First-principles data

HISS run on In5Al (space group Fmmm, orthorhombic), neutral vacant indium site (10-fold site), 24-atom cell finished: density of states within about 0.4 eV of the Fermi level = 0.411 states/eV per atom
PBEsol run on LaFe4Al8 (space group I4/mmm, tetragonal) finished: density of states within about 0.4 eV of the Fermi level = 0.630 states/eV per atom, spin polarisation near the Fermi level = -31.76 %, largest spin moment on one atom = 1.513 μB
r2SCAN run on PtGeSb (space group P21/c), (010) surface, 9.7 Å film finished: density of states within about 0.2 eV of the Fermi level = 0.439 states/eV per atom
r2SCAN run on Sc2Fe3Ir (space group R-3m, rhombohedral), nickel substitutional on iron, 1 in 12 finished: density of states within about 0.4 eV of the Fermi level = 0.546 states/eV per atom, spin polarisation near the Fermi level = -26.59 %, net spin moment of the cell = 24.92 μB, largest spin moment on one atom = 2.779 μB
HISS run on Ti4NbMo3C4 (space group R3m, rhombohedral), neutral interstitial hydrogen, 24-atom cell finished: density of states within about 0.4 eV of the Fermi level = 0.510 states/eV per atom
HISS run on Nb2Pt3S8Se2 (space group P-3m1, trigonal) finished: density of states within about 0.4 eV of the Fermi level = 0.244 states/eV per atom
rMS-RPBEl run on RbGaP (space group C2/m, monoclinic), (010) slab, 9.9 Å film finished: electron affinity = 1.4 eV
r2SCAN run on Mg4Ag3 (space group R-3), neutral Mg vacancy (next to 6 Ag and 8 Mg), 28-atom cell, Ag-rich (remark: doubtful) finished: defect formation energy = 0.0 eV
SOGGA run on CaMn3V4O12 (space group Im-3, cubic) finished: density of states within about 0.4 eV of the Fermi level = 0.474 states/eV per atom, spin polarisation near the Fermi level = 56.09 %, largest spin moment on one atom = 3.924 μB
MACE-MPA-0 (machine-learned potential) run on La3GeS2 (space group Immm, orthorhombic) finished: shear modulus (Hill average) = 36.11 GPa, Young's modulus (Hill average) = 91.83 GPa, Poisson's ratio (Hill average) = 0.272, longitudinal speed of sound in a polycrystal = 4.531 km/s, transverse speed of sound in a polycrystal = 2.537 km/s, elastic Debye temperature = 279.2 K
rSCAN run on beta′-Mg9Si5, indium substitutional on silicon (site 3 of 3), 1 in 10 finished: density of states within about 0.4 eV of the Fermi level = 0.157 states/eV per atom
PET-OMat-S (machine-learned potential) run on V2WPd12 (space group I4/m, tetragonal) finished: elastic constant C44 = 102.9 GPa, highest zone-centre vibration of the computed cell = 213.9 cm⁻¹, energy of mixing from VPd4 and WPd4 in the I4/m structure = 1.667 meV/atom, Poisson's ratio (Hill average) = 0.336, longitudinal speed of sound in a polycrystal = 4.856 km/s, transverse speed of sound in a polycrystal = 2.416 km/s
MS1 run on Na2TiTeO6 (space group R3, rhombohedral) finished: calculated widest gap near the Fermi level = 3.299 eV, calculated gap between filled and empty levels = 3.299 eV
PET-OMAD-S (machine-learned potential) run on Y2ScZn (space group P4mm, tetragonal), (110) slab, 4.8 Å film finished: surface energy = 0.9 J/m²
r2SCAN+SOC run on MgHfZn2 (space group Fm-3m, cubic), cadmium substitutional on magnesium, 1 in 8 finished: density of states within about 0.4 eV of the Fermi level = 0.308 states/eV per atom
r2SCAN run on FeIr4ZnGa2 (space group P4/mmm, tetragonal), neutral iron-on-iridium antisite, 32-atom cell finished: mean outward shift of the defect site's first shell of neighbours = -0.019 Å, largest shift of a host atom = 0.078 Å
r2SCAN run on Mn3Pt2Ni5 (space group Pmmm, orthorhombic), (110) slab, 4.2 Å film finished: surface energy = 1.8 J/m²
HSE06 run on NiCo2S4 (space group I41/amd, tetragonal) finished: density of states within about 0.4 eV of the Fermi level = 0.384 states/eV per atom
r2SCAN run on Ca2Pd2Bi (space group C2/c, monoclinic), (100) slab, 14.6 Å film finished: work function = 2.9 eV
SOGGA11 run on TlHgInCl6 (space group P312, trigonal) (remark: doubtful: it relaxed to a cell whose proportions differ from the given one's by over 8%) finished: energy of formation = -0.9 eV per atom
HSE06 run on Fr11RbH4Cl8 (space group P3m1, trigonal) finished: calculated widest gap near the Fermi level = 3.608 eV, calculated gap between filled and empty levels = 3.608 eV
r2SCAN run on ordered Sc0.25In0.375Ga0.375N (space group P3m1, trigonal) finished: calculated widest gap near the Fermi level = 0.917 eV, calculated gap between filled and empty levels = 0.917 eV
PBEsol+DMFT run on SiN2 (space group Pa-3), Ru substituting for Si, 25% Ru finished: largest lasting moment of a d shell in the paramagnet = 1.497 μB, largest instantaneous moment of a d shell = 1.994 μB
HSE06 run on Pb7S5SeTe (space group Imm2, orthorhombic), neutral vacant sulfur site (site 3 of 5), 28-atom cell finished: calculated widest gap near the Fermi level = 0.663 eV, calculated gap between filled and empty levels = 0.663 eV
SCAN+rVV10 run on CaZnSi (space group P63/mmc, hexagonal), neutral vacant zinc site, 54-atom cell, from the pure elements (remark: doubtful: it includes the strain energy of another functional's geometry) finished: defect formation energy = 1.5 eV
MACE-MPA-0 (machine-learned potential) run on ordered Sn0.3Ge0.1Si0.6 (space group Cm, monoclinic), phosphorus substitutional on silicon (site 3 of 6), 1 in 18 finished: substitution energy = 0.0 eV
PBEsol+SOC run on Mn3O4 (space group I41/a, tetragonal) finished: largest spin moment on one atom = 4.160 μB, largest orbital moment on one atom, in size = 0.003 μB [experimental value: Mn3O4 (I41/amd): ordered moment = 4.65 μB (for Mn, the largest, on the Mn²⁺ site, at 4.2 K, by neutron diffraction)]
PBEsol run on SrCaCo4Ga3B (space group C2) (remark: doubtful: the cell and its end members may not have kept one structure) finished: energy of mixing from SrCaCo4Ga4 and SrCaCo4B4 in the F222 structure = 14.81 meV/atom
LDA run on IrAl3 (space group P63/mmc, hexagonal), cobalt substitutional on aluminum (11-fold site), 4.17% Co finished: density of states within about 0.4 eV of the Fermi level = 0.219 states/eV per atom
PBEsol run on tetragonal BaMoO4, rhodium substitutional on molybdenum, 1 in 4 finished: lattice constant a = 5.566 Å, lattice constant c = 12.68 Å, mean distance from the doped site to its 4 nearest neighbours = 1.787 Å, change in volume per atom = 0.079 %
PBEsol run on Hf4GeC2P (space group P-6m2), (11-20) surface, 5.0 Å film finished: surface energy = 2.5 J/m²
PBEsol run on CoTeMoO6, two-dimensional structure finished: electron affinity = 5.6 eV